Simulation summary

We ran DFT-PBE on YSc4N5 (space group C2/m) (-3% biaxial strain in the (010) plane) and found that its volume per atom is 11.7 Å³/atom.
When BaFe2TiO6 (space group P4/mmm, No. 123) is calculated with MACE-MPA-0 (machine-learned potential), the volume per atom is 11.9 Å³/atom.
When MgZn4O5 (space group I-4m2, No. 119) (at 7.5 GPa) is calculated with rigid-ion Morse (force field), the volume per atom is 11.2 Å³/atom.
We ran SCAN on rock-salt AgBr (space group Fm-3m) and found that its volume per atom is 24.1 Å³/atom. Measurements on it find a volume of 24.04 Å³/atom (diffraction).